With PBEsol, we obtain for FeB-type titanium monosilicide [Pnma] (+3% biaxial strain parallel to (001)) a density of states within about 0.2 eV of the Fermi level of 0.311 states/eV per atom, an energy relative to the unstrained cell of 25.32 meV/atom and a mean in-plane stress, positive in tension of 8.778 GPa.
With LDA, we obtain for La2Au4HgGe [R-3m] a density of states within about 0.2 eV of the Fermi level of 0.451 states/eV per atom.
Calculations on Na4AgAlSn2 [C2/m] (-1% uniaxial deformation along [001]) with PBEsol (remark: doubtful) yield a density of states within about 0.2 eV of the Fermi level of 0.155 states/eV per atom.
Calculations on carborundum [P-6m2] with r2SCAN yield a density of states within about 0.2 eV of the Fermi level of 0.259 states/eV per atom, a mean Fermi velocity of 11.47 10⁵ m/s and an energy relative to the Pmma structure of 967.6 meV/atom.
With r2SCAN, we obtain for vacancy-ordered double perovskite cesium hexachlorotungstate(IV) a density of states within about 0.2 eV of the Fermi level of 1.408 states/eV per atom.
With PBE+D2, we obtain for hcp elemental silver [P63/mmc] (relaxed from hcp) a density of states within about 0.2 eV of the Fermi level of 0.288 states/eV per atom and an energy relative to the P63/mmc structure of 1.11 meV/atom.
Calculations on L12 MnPd3 [Pm-3m] with PBE yield a density of states within about 0.2 eV of the Fermi level of 0.952 states/eV per atom, a mean Fermi velocity of 3.427 10⁵ m/s, a spin polarisation near the Fermi level of -14.67 %, a shear modulus (Hill average) of 57.61 GPa, a Young's modulus (Hill average) of 153.3 GPa and an elastic constant C11 of 194.8 GPa.
Calculations on Ta2Be [I4/mcm] (lattice fixed to that of Ta2Ni) with LAK yield a density of states within about 0.2 eV of the Fermi level of 0.609 states/eV per atom.
Calculations on LiNbNCl [P-6m2] (+2.4% biaxial strain parallel to (0001)) with LDA yield a density of states within about 0.2 eV of the Fermi level of 0.569 states/eV per atom.
Calculations on CoNi2Ge6 [I4/mmm] (-0.5% biaxial strain parallel to (001)) with PBE yield a density of states within about 0.2 eV of the Fermi level of 0.407 states/eV per atom, an energy relative to the unstrained cell of 0.369 meV/atom and a mean in-plane stress, positive in tension of -0.680 GPa.
With SCAN, we obtain for BiAs3Se2Te4 [Imm2] (lattice fixed to that of BiP3Se2Te4) a density of states within about 0.2 eV of the Fermi level of 0.501 states/eV per atom.
Calculations on TiWO5 [Amm2] (+1.2% biaxial strain parallel to (010)) with PBE yield a density of states within about 0.2 eV of the Fermi level of 0.084 states/eV per atom, an energy relative to the unstrained cell of 4.821 meV/atom and a mean in-plane stress, positive in tension of 5.046 GPa.
With LDA, we obtain for GaNi2Cu [Fm-3m] (lattice fixed to that of TiNi2Cu) a density of states within about 0.2 eV of the Fermi level of 0.600 states/eV per atom, a mean Fermi velocity of 4.785 10⁵ m/s and a largest spin moment on one atom of 0.000 μB.
In the lab, unstrained RhFe (Pm-3m) shows an ordered moment of 3.3 μB (for Fe, in the antiferromagnetic phase, by neutron diffraction). Calculations on RhFe [Pm-3m] (lattice fixed to that of CoFe) with PW91 yield a density of states within about 0.2 eV of the Fermi level of 1.461 states/eV per atom, a mean Fermi velocity of 3.642 10⁵ m/s, a spin polarisation near the Fermi level of -27.15 % and a largest spin moment on one atom of 2.459 μB.
With PBEsol, we obtain for CuCrTe2 [P-4m2] a density of states within about 0.2 eV of the Fermi level of 0.484 states/eV per atom, a mean Fermi velocity of 4.060 10⁵ m/s, a spin polarisation near the Fermi level of 99.54 % and a largest spin moment on one atom of 3.149 μB.
With PBE, we obtain for a two-dimensional (2D) nanosheet of Pb2CrMoTe6 a density of states within about 0.2 eV of the Fermi level of 0.673 states/eV per atom, a spin polarisation near the Fermi level of 11.79 % and a largest spin moment on one atom of 2.538 μB.
Calculations on L12 scandium trialuminide with PBEsol yield a density of states within about 0.2 eV of the Fermi level of 0.342 states/eV per atom and a mean Fermi velocity of 6.959 10⁵ m/s.
As measured, unstrained SrMn2As2 (trigonal CaAl2Si2-type, P-3m1) has an ordered moment of 3.6 μB (for Mn, neutron diffraction). With LDA (VWN), we obtain for SrMn2As2 [P-3m1] (+2% biaxial strain in the (0001) plane) (remark: not the ground state) a density of states within about 0.2 eV of the Fermi level of 0.851 states/eV per atom, a spin polarisation near the Fermi level of -19.78 % and a largest spin moment on one atom of 2.354 μB.
With PBE, we obtain for copper [Im-3m] a density of states within about 0.2 eV of the Fermi level of 0.310 states/eV per atom and a mean Fermi velocity of 10.84 10⁵ m/s.
Calculations on YCo2Si2 [I4/mmm] with r2SCAN yield a density of states within about 0.2 eV of the Fermi level of 0.446 states/eV per atom.
Calculations on ordered IrGe0.5Si0.5 [Pmn21] with SCAN yield a density of states within about 0.2 eV of the Fermi level of 0.490 states/eV per atom.
Calculations on WMoN2 [Pmm2] (-3.6% uniaxial strain along [001]) with SCAN yield a density of states within about 0.2 eV of the Fermi level of 0.485 states/eV per atom and a mean Fermi velocity of 5.920 10⁵ m/s.
Calculations on Nd2HgSnO6 [P4/mmm] with MS2 yield a density of states within about 0.2 eV of the Fermi level of 0.524 states/eV per atom, a spin polarisation near the Fermi level of 91.75 % and a largest spin moment on one atom of 2.942 μB.
With LDA, we obtain for AgIn2 [R3m] (under 0.5 GPa pressure) a density of states within about 0.2 eV of the Fermi level of 0.359 states/eV per atom.
Calculations on SbAgSn2Al2 [P-6m2] (under 3 GPa pressure) with LDA (remark: doubtful) yield a density of states within about 0.2 eV of the Fermi level of 0.338 states/eV per atom.
Calculations on FeCoPdMn [Pmmm] with PBE yield a density of states within about 0.2 eV of the Fermi level of 0.869 states/eV per atom, a mean Fermi velocity of 3.147 10⁵ m/s, a spin polarisation near the Fermi level of -53.97 % and a largest spin moment on one atom of 3.378 μB.
Calculations on collapsed tetragonal calcium iron arsenide with PBEsol yield a density of states within about 0.2 eV of the Fermi level of 0.490 states/eV per atom.
Calculations on tellurium [Pm-3m] with PBE+D3(BJ) yield a density of states within about 0.2 eV of the Fermi level of 0.541 states/eV per atom and a mean Fermi velocity of 16.19 10⁵ m/s.
Calculations on AlCu [R-3m] with PBEsol yield a density of states within about 0.2 eV of the Fermi level of 0.327 states/eV per atom, a mean Fermi velocity of 9.245 10⁵ m/s, a Drude plasma energy (mean over directions) of 8.359 eV, a Drude plasma energy (in the basal plane) of 8.717 eV, a Drude plasma energy (along c) of 7.592 eV and a resistivity times mean free path, ρλ (mean over directions) of 7.494 10⁻¹⁶ Ω m².
With PBE, we obtain for Hf2Au3Al3 [Amm2] a density of states within about 0.2 eV of the Fermi level of 0.460 states/eV per atom.
Calculations on RhNi2Cu2 [I4/mmm] (lattice fixed to that of CoNi2Cu2) with PBEsol yield a density of states within about 0.2 eV of the Fermi level of 1.316 states/eV per atom, a spin polarisation near the Fermi level of -47.95 % and a largest spin moment on one atom of 0.534 μB.
With SCAN, we obtain for WTiO4 [I-4m2] (-2% biaxial strain parallel to (001)) a density of states within about 0.2 eV of the Fermi level of 0.265 states/eV per atom.